DFT results

crystal & space group & system & functional & remark & volume [Å³/atom] & lab value \\
\hline
P₂ScZr & R3̄m & -1.2% uniaxial deformation along [0001] & GGA-PBEsol & - & 18 & - \\
Hf5C4O & R-3m & -2% uniaxial strain along [11-20] & r²SCAN & - & 12 & - \\
AsMgRb & P4/nmm & - & PET-OMAD-S (machine-learned potential) & - & 28 & - \\
AlMn₄Ti & F4̄3m & - & GGA-PBEsol & - & 12 & - \\
AsBa₂BiO₂Te₃ & Cm & - & MACE-MPA-0 (machine-learned potential) & - & 30 & - \\
BaO₅RhSr₂ & Immm & - & DFT-LDA & - & 14 & - \\
As₇B₃Ga₄ & R3m & - & GGA-PBEsol & - & 19 & - \\
Al₆LaMn & P4/mmm & AFM, alternating (001) planes & r²SCAN & - & 20 & - \\
NiPd₅Si₃ & I4̄m2 & -1% uniaxial deformation along [100] & r²SCAN+rVV10 & - & 15 & - \\
Al₅Co₂Ru₃ & R3̄m & at a pressure of 6 GPa & r²SCAN & - & 12 & - \\
FeIn₅Yb & P4/mmm & - & GGA-PBEsol & not the ground state & 22 & - \\
La2NiCd4Ge2 & I4/mmm & - & vdW-DF2 & - & 26 & - \\
NbNi & Pm3̄m & - & DFT-LDA & - & 14 & - \\
AsFS & P2₁ & - & r²SCAN+D3(BJ) & - & 19 & - \\
Ag₆AuPtSc₄ & I4mm & - & HSE & - & 19 & - \\
Cs2LuScSe4 & R-3m & - & SevenNet-0 (machine-learned potential) & - & 31 & - \\
Ti3MoCo2Si3 & Amm2 & +2% biaxial strain in the (001) plane & GGA-PBEsol & - & 14 & - \\
ScMn3Pt12 & P4/mmm & - & MACE-MPA-0 (machine-learned potential) & - & 15 & - \\
C₁₀H₈BCl₂N₂ & P1̄ & at a pressure of 4 GPa & r²SCAN+D3(BJ)-ATM & - & 9 & C10H8BCl2N2 (P-1) at ambient pressure: volume 11.18 Å³/atom (100 K, diffraction) \\
C₂H₃AgClN & P2₁/m & at a pressure of 1.5 GPa & HSE06+D3 & - & 13 & - \\
Sr2RuZnO6 & I4/m & - & SevenNet-0 (machine-learned potential) & - & 13 & - \\
CaCo₂Sn₂ & I4/mmm & - & GGA-PBEsol & - & 19 & - \\
CuLa₃S₇Zr & P6₃ & - & HSE & - & 24 & - \\
RbSc5Te4Se4 & Cm & +1.2% biaxial strain in the (001) plane & CHGNet 0.3.0+D3(BJ) (machine-learned potential) & - & 27 & - \\
Zr3P4 & I-43d & - & r²SCAN & - & 18 & - \\
MoRh & Amm2 & - & r²SCAN & - & 15 & - \\
CGeSi & P3̄m1 & - & r²SCAN & - & 16 & - \\
AgCNO & R3m & - & GGA-PBEsol & - & 15 & - \\
AsAuCs₂ & Cmcm & - & GGA-PBEsol & - & 35 & - \\
CGe₄Si₄Sn & Cm & +2.25% (100) biaxial strain & r²SCAN & - & 21 & - \\
Mg3MoN4 & Pmn21 & +0.75% biaxial strain in the (010) plane & HSE & - & 13 & - \\
O₆PPdSr & P312 & - & r²SCAN+rVV10 & - & 12 & - \\